First-principles data

Formula  Space group  Case  Theory  V/N [Å³/atom]  experimental value
Mn3O8OsZn2  R-3m  -  DFT-r2SCAN  11.1  -
NbVO4  P212121  -  DFT-r2SCAN  11.4  -
YCoGa2  Cmmm  -  DFT-r2SCAN  17.7  -
Cl7TlY2  Cm  -  DFT-HSE06  30.3  -
CdGaSr  P-6m2  -  DFT-r2SCAN  26.9  -
CoGeP  F-43m  -  DFT-r2SCAN  13.7  -
Ra2BN2H  Cmcm  -  r²SCANh  21.1  -
SrHgF3  P-3m1  -  DFT-r2SCAN  18.0  -
K2O8P2V  P4bm  -  r²SCAN+U  14.3  volume = 14.28 Å³/atom (diffraction)
AgBiLi2  F-43m  -  DFT-r2SCAN  19.6  volume = 19.10 Å³/atom (diffraction)
sodium selenide (Na2Se)  P63/mmc  -  HSE06+D3  24.4  Na2Se (Fm-3m): volume = 26.31 Å³/atom (diffraction)
LuNiP  F-43m  -  DFT-r2SCAN  16.5  -
F6FeMn  P-1  -  DFT-r2SCAN  12.3  -
Zr2PdIn8  P4/mmm  no spin  DFT-r2SCAN  22.2  -
BaClInO2  P-6m2  -  DFT-r2SCAN  23.1  -
BaSe4Ta2  Pmm2  -  r²SCAN+rVV10  24.7  -
KMgNaTe2  Ima2  -  DFT-PBE  35.5  -
ClGeN  Pmmn  -  r²SCAN+D4  16.0  -
Hf2MnNi  Fm-3m  -  DFT-r2SCAN  15.7  -
Ba2CO6Si  P21  -  DFT-r2SCAN  15.6  -
NaI  F-43m  -  DFT-PBE  46.0  NaI (Fm-3m): volume = 33.90 Å³/atom (diffraction)
LaPdGa  Pnma  -  DFT-r2SCAN  21.7  -
hexagonal GST-147  P-3m1  -  optB86b-vdW  31.6  -
K2S11Si5  P1  -  DFT-r2SCAN  23.4  -
LiSi2Zr2  P4/mbm  -  DFT-PBE  17.6  -
F3La3O3Sb  R-3m  -  r²SCAN+D4  17.7  -
CuMnTe2  Pca21  -  DFT-r2SCAN  27.8  -
Be2ILa2Os2  I4/mmm  -  r²SCAN+rVV10  22.6  -
As4Ge2MnZn  P2221  -  DFT-r2SCAN  23.0  -
ThNI  P4/nmm  -  DFT-r2SCAN  27.4  -
VO(AsO4)  P4/n  -  r²SCAN+U+rVV10  11.7  VO(AsO4) (P21/c): volume = 11.92 Å³/atom (298 K, diffraction)
Au5Cs3Te4  C2/m  -  r²SCAN+rVV10  38.6  -